Simulation summary

| Formula | Symmetry | System | Method | Remark | Result | observed |
|---|---|---|---|---|---|---|
| trigonal ordered Cd₀.₈₇₅Hg₀.₁₂₅Se | P3m1 | - | PET-OMat-S (machine-learned potential) | - | cell volume per atom 30 Å3/atom | - |
| SnS2 | I4/m | -0.75% uniaxial strain along [001] | DFT (LDA) | - | cell volume per atom 26 Å3/atom | - |
| trigonal YScGaN₃ | P3m1 | - | DFT (PBE) | - | bulk modulus B 179 GPa | - |
| Bi₂Te₃ | - | 2D form | HSE06@PBE | - | EA 4.3 eV | - |
| Fe9MnPtPd | Pm | - | PET-OMat-S (machine-learned potential) | - | bulk modulus B 150 GPa | - |
| rock-salt HgO | Fm-3m | - | DFT (PBE) | - | crystal density 11.97 g cm⁻³; mean distance to the closest neighbouring atom 2.467 angstrom; length of lattice vector a 4.935 angstrom; minimum distance from Hg to any other atom 2.467 angstrom | HgO (red, orthorhombic, Pnma): density = 11.1 g/cm³ (298 K) |
| monoclinic MgZn₂O₃ | Cm | - | TPSS | - | computed bandgap 1.6 eV | MgZn2O3 (alloy, P63mc): band gap = 3.99 eV (film, optical transmission) |
| GaAs | F-43m | on the lattice of GaP | mBJ | - | CBM effective mass 0.32 mₑ | unstrained GaAs (zincblende, F-43m): electron mass = 0.068 m_e (300 K) |
| monoclinic AlGaO₃ | Cm | - | PBE+D3(BJ) | - | cell volume per atom 10 Å3/atom | - |
| orthorhombic HLuO₂ | Pmn2₁ | - | DFT (r2SCAN) | - | cell volume per atom 11 Å3/atom | - |
| cubic Na₂TaNbO₆ | Fm3̄m | - | DFT (r2SCAN) | doubtful | directionally averaged hole effective mass (harmonic mean) 1.587 mₑ | - |
| cubic Mn₄ZnAlO₈ | F4̄3m | - | DFT (r2SCAN) | - | computed band gap on the k-point mesh, which may exceed the true gap (0 if below 0.1 eV) 0.00 eV | - |